First-principles data

1. YScGaN3 (P3m1, #156): PET-OMAD-S (machine-learned potential) GH 71.75 GPa, Young's modulus (Voigt–Reuss–Hill average) 190.8 GPa, stiffness matrix element C11 332.8 GPa, stiffness matrix element C12 139.0 GPa, stiffness matrix element C13 92.78 GPa, stiffness matrix element C33 364.8 GPa
2. CuH2 (P42/mnm): DFT (LDA) density 5.242 g cm⁻³, average nearest-neighbor distance ⟨dNN⟩ 1.677 Å, lattice parameter along the a axis 4.167 Å, unit cell dimension c 2.392 Å, mean bond length between the Cu site and its 6 nearest neighbours 1.708 Å
3. Ba2Ag2PBi (P-6m2, #187), (11-20) in-plane biaxial strain of +1.5%: DFT-PBEsol strain perpendicular to the (11-20) plane -1.089 %
4. α-MoB2 (P6/mmm, #191): DFT-PBEsol softest optical mode frequency at q = 0 (negative if unstable) 301.2 cm-1
5. Nb3V3Sn2 (R32, #155): DFT (LDA) average volume per atom 16.2 Å³/atom
6. Pt2CuIn (P4/mmm, #123): DFT-PBEsol stiffness matrix element C13 167.2 GPa, stiffness matrix element C33 258.7 GPa, stiffness matrix element C44 83.42 GPa, orientationally averaged unscreened plasma frequency 5.052 eV, intraband plasma frequency ωp (E ∥ ab) 4.491 eV, Drude plasma energy ħω_p along the c axis 6.019 eV
7. chalcopyrite ZnSnSb2, at 1 GPa: optB88-vdW average volume per atom 32.0 Å³/atom
8. Cr4ZrMo3N8 (Cm, #8): DFT-r2SCAN (remark: doubtful: it includes the strain energy of another functional's geometry) enthalpy of formation -0.57 eV per atom
9. PtFe (C2/m, #12): DFT-PBEsol enthalpy of formation -0.15 eV per atom [lab value: PtFe (P4/mmm): formation enthalpy = -46 kJ/mol (high-temperature direct synthesis calorimetry)]
10. Ga3Al2N5 (I-4m2): DFT-PBE average volume per atom 11.3 Å³/atom
11. Li2HfF6 (P-31m, #162): DFT-PBE (remark: doubtful) hole conductivity effective mass (directional harmonic mean) 2.215 m0
12. Na3SbSeS3 (R3m, #160): DFT-PBE hole conductivity effective mass (directional harmonic mean) 0.968 m0
13. Si6C5Ge (Cm, #8): PET-OMat-S (machine-learned potential) enthalpy of formation 0.01 eV per atom
14. CaTb3Mn4O12 (Pm, #6): PBE+U lattice parameter along the a axis 5.338 Å, unit cell dimension b 7.578 Å, unit cell dimension c 5.691 Å, β (conventional cell) 91.10 °
15. MgZnO2 (Pmn21, #31): DFT-HSE06 theoretical energy gap 3.49 eV [lab value: MgZnO2 (alloy, P63mc): band gap = 4.5 eV (film)]
16. Cd8SSe3Te4 (C2/m, #12): PET-MAD-S 1.6 (machine-learned potential) average volume per atom 25.1 Å³/atom
17. HfWO5 (Pmm2, #25): DFT-r2SCAN (remark: doubtful: it includes the strain energy of another functional's geometry) enthalpy of formation -2.75 eV per atom
18. Pb3Sn2O7 (I4/mmm, #139), at 15 GPa: DFT-PBEsol average volume per atom 13.2 Å³/atom
19. S (Pnnm): r2SCAN+D3(BJ) theoretical energy gap 2.36 eV [lab value: S (Fddd): band gap = 2.65 eV (298 K)]
20. Ag3In3Bi2 (Pmm2, #25), at 4 GPa: DFT-r2SCAN D(E) averaged from about 0.2 eV below to about 0.2 eV above EF 0.351 states/eV per atom
21. InGaO3 (R3c, #161), (11-20) in-plane biaxial strain of +3%: GLLB-SC conduction-band effective mass 0.22 m0
22. Mg2CdZnO4 (P4/mmm, #123), (001) in-plane biaxial strain of +1.5%: DFT-PBEsol lattice parameter along the a axis 4.466 Å, unit cell dimension c 4.345 Å, density 5.563 g cm⁻³, average nearest-neighbor distance ⟨dNN⟩ 2.173 Å, minimum distance from Mg to its nearest neighbors 2.173 Å, longest center-to-vertex distance in the Mg coordination polyhedron 2.233 Å
23. InGaAl4N6 (P3m1, #156), at 2.5 GPa: DFT-PBEsol ΔV/V -1.307 %
24. V4SiSb2 (I4/mcm): DFT-PBE average volume per atom 16.3 Å³/atom